Simulation summary

## CsCl-type nickel monoaluminide
DFT-LDA results
volume: 11.2 Å³/atom
experiment: volume = 11.96 Å³/atom (diffraction)